With r²SCAN, we obtain for triclinic K₄H₅PO₁₆S₃ in P1, #1 a ⟨V_Bader⟩(K) of 19.8 Å^3, a ⟨V_Bader⟩(H) of 1.3 Å^3, a ⟨V_Bader⟩(P) of 2.9 Å^3, a ⟨V_Bader⟩(S) of 3.6 Å^3 and a ⟨V_Bader⟩(O) of 17.7 Å^3.
With r2SCAN+rVV10, we obtain for monoclinic PaSr₃Na₂S₆ in C2/m, #12 a volume per atom of 25 Å^3/atom.
Calculations on triclinic C₁₃H₁₅ClN₂O₄ in P-1, #2 with r2SCAN+rVV10 yield a CBM effective mass of 3.50 m_0.
With r²SCAN, we obtain for B2 GaRu in Pm-3m, #221 a plasma energy of 7.65 eV, a v_F,rms of 5.87 ×10⁵ m/s and a λ × ρ_0 of 5.83 ×10⁻¹⁶ Ω m².
With r²SCAN, we obtain for orthorhombic Ag₂Mg₉Y₃ in Immm, #71 a volume per atom of 24 Å^3/atom.
With r²SCAN, we obtain for hexagonal close-packed rhodium an unscreened free-carrier plasma energy ħω_p of 8.50 eV, a lowest bare plasma energy over all polarisations of 8.02 eV, a lowest plasmon frequency of 9.27 eV, a plasmonic figure of merit −ε′/ε″ at 633 nm of 0.77, an opaque-surface solar absorptance α_sol of 20 % and a daylight transmission at 10 nm thickness of 10 %. Measurements on Rh (Fm-3m) find a plasma energy of 5.19 eV (from infrared Drude fit, optical).
With r2SCAN+rVV10, we obtain for orthorhombic PdTaTe₅ in Cmcm, #63 a single-crystal elastic constant C44 of 4.0 GPa, a single-crystal elastic constant C55 of 37.1 GPa and a single-crystal elastic constant C66 of 10.2 GPa.
Calculations on monoclinic RhK₂Rb₂O₄ in C2/m, #12 with r2SCAN shifted to the HSE06 gap yield a n (λ = 589 nm, E at 27° to a) of 1.69, a refractive index n at 3° from [010] (λ = 589 nm) of 2.20 and a refractive index (589 nm, 40° from c) of 2.23.
Calculations on tetragonal strontium nickel tungstate with r2SCAN+U yield a volume per atom of 12 Å^3/atom. Measurements on it find a volume of 12.22 Å³/atom (diffraction).
With r²SCAN, we obtain for cubic Sc₇Sb in Fm-3m, #225 a J_s of 0.19 T and a P(E_F) of 12 %.
Calculations on orthorhombic MgGaO₄B in Pnma, #62 with r²SCAN yield a single-crystal elastic constant C44 of 59.7 GPa, a single-crystal elastic constant C55 of 110 GPa and a single-crystal elastic constant C66 of 47.1 GPa.
Calculations on cubic AlCu₂Sc in Fm-3m, #225 with r²SCAN yield a plasma energy of 5.24 eV, a v_F,rms of 6.58 ×10⁵ m/s and a λ × ρ_0 of 12.3 ×10⁻¹⁶ Ω m².
Calculations on monoclinic AuAg₅Pd₆ in C2/m, #12 with r²SCAN yield a computed band gap of 0.0 eV.
Calculations on RhZn2In in I4/mmm with r²SCAN yield a V_zz at the Rh nucleus of -4.79 ×10²¹ V/m², a quadrupole asymmetry parameter for rhodium of 0.00, a V_zz at the Zn nucleus of -2.29 ×10²¹ V/m², a quadrupole asymmetry parameter for zinc of 0.00, a magnitude of e²qQ/h at the Zn site of 6.76 MHz and a highest nuclear quadrupole resonance frequency of zinc of 2.03 MHz.
With r²SCAN, we obtain for orthorhombic Ga₃PdCa₄ in Pmm2, #25 a g(E_F) of 0.51 per eV per atom.
Calculations on hexagonal Sn₃PdY₃Ge₂ in P-62m, #189 with r²SCAN yield an intensity reflection coefficient at 450 nm of 52 %, an intensity reflection coefficient at 550 nm of 57 %, an intensity reflection coefficient at 633 nm of 57 % and an intensity reflection coefficient at 650 nm of 56 %.